First-principles data

When BaCa2Zn3O3S3 [R3] is calculated with DFT-PBEsol, the static relative permittivity is 11.5.
We ran SCAN+rVV10 on magnesium metatitanate [C2/m] (remark: doubtful: it includes the strain energy of another functional's geometry) and found that its formation energy is -3.28 eV atom⁻¹. When MgTiO3 (R-3) is measured, the formation enthalpy is -1570 kJ/mol (298 K, Kubaschewski's thermochemical tables).
When ordered Na0.8Cs0.2I [Immm] is calculated with r2SCAN+D4, the direction-averaged hole mass mh (harmonic mean) is 1.167 mₑ.
When Ba2CuO3 [Immm] is calculated with OFR2, the D(E) averaged from about 0.2 eV below to about 0.2 eV above EF is 0.117 states/eV per atom.
When Mg2HgS3 [Cc] is calculated with hybrid DFT (HSE06), the formation energy is -1.13 eV atom⁻¹.
When Zr6CN5 [P-31m] (at the lattice parameters of Nb6CN5) is calculated with vdW-DF-cx, the D(E) averaged from about 0.4 eV below to about 0.4 eV above EF is 0.288 states/eV per atom.
We ran PET-OMat-S (machine-learned potential) on ScAl2N3 [Imm2] and found that its volume is 11.9 Å³/atom.
When CaCo3B2 [P6/mmm] is calculated with SevenNet-l3i5 (machine-learned potential), the minimum optical phonon frequency ω_min at the Γ point (imaginary modes negative) is 165.9 cm^-1.
When WTiRu6 [P-6m2] is calculated with PET-MAD-S 1.6 (machine-learned potential), the minimum optical phonon frequency ω_min at the Γ point (imaginary modes negative) is 87.10 cm^-1.
We ran DFT (r2SCAN) on ordered Hf0.5Zr0.5O2 [Pmn21] (uniaxially strained by +3% along [100], zero transverse strain) and found that its static relative permittivity is 30.8. Experimentally, Hf0.5Zr0.5O2 (alloy, Pca21) has a static permittivity of 36 (10 nm film, 1 kHz, zero bias, oxygen-rich (10 s ozone dose), ferroelectric, small-signal capacitance).
When Fe2Al3 [P-3m1] is calculated with LDA (VWN) (remark: not the ground state), the D(E) averaged from about 0.2 eV below to about 0.2 eV above EF is 0.860 states/eV per atom, the spin polarisation in the vicinity of the Fermi level is -49.45 % and the highest spin moment of any atom is 1.649 μ_B.
When Co4Rh [I4/m] (+2% biaxial strain in the (001) plane) is calculated with DFT (r2SCAN), the minimum optical phonon frequency ω_min at the Γ point (imaginary modes negative) is 170.6 cm^-1.
We ran DFT (r2SCAN) on AcCuOTe [P4/nmm] (+2% isotropic strain within the (001) plane) (remark: without LO-TO splitting) and found that its top zone-centre optical mode is 388 cm^-1.
When ZrSiC2 [P63mc] is calculated with AM05 (remark: doubtful: it includes the strain energy of another functional's geometry), the formation energy is 0.02 eV atom⁻¹.
When NbGaF6 [P312] is calculated with DFT-PBEsol, the calculated E_gap is 3.19 eV.
We ran SCAN on LaFeF6 [Fm-3m] (+1.6% isotropic strain within the (110) plane) and found that its highest spin moment of any atom is 4.307 μ_B.